First-principles data

When triclinic C6H12O2 [P-1] is calculated with rev-vdW-DF2, the calculated minimum direct band gap is 5.291 eV.
We ran hybrid DFT (HSE06) on monoclinic Pb2CaCs2Te4 [C2/m] and found that its calculated minimum direct band gap is 1.356 eV.
When orthorhombic C4H10N2O2 [Pnma] is calculated with revPBE0, the calculated minimum direct band gap is 6.997 eV.
We ran DFT-PBEsol on YbI2 [Pnnm] (+1.8% shear strain between [001] and [100]) (remark: doubtful: two programs disagree under PBEsol; 4f levels left out) and found that its calculated minimum direct band gap is 3.401 eV.
When C4H12P10S8 [P-1] (at 1 GPa) is calculated with rVV10, the calculated minimum direct band gap is 0.604 eV.
When rhombohedral BaNa4As2 [R-3m] is calculated with hybrid DFT (HSE06), the calculated minimum direct band gap is 1.214 eV and the directional harmonic mean hole mass ⟨1/mh*⟩⁻¹ is 0.612 mₑ.
We ran hybrid DFT (HSE06) on orthorhombic CuAgS [Cmcm] (biaxial ε∥ = -1%, (001) plane) and found that its calculated minimum direct band gap is 0.781 eV. When unstrained CuAgS (room-temperature orthorhombic (beta), Cmc21) is measured, the band gap is 0.9 eV (optical diffuse reflectance).
When triclinic C6Al2Cl10N2S4 [P-1] (at a pressure of 1 GPa) is calculated with HSE06+D3, the calculated minimum direct band gap is 1.508 eV and the directional harmonic mean hole mass ⟨1/mh*⟩⁻¹ is 3.307 mₑ.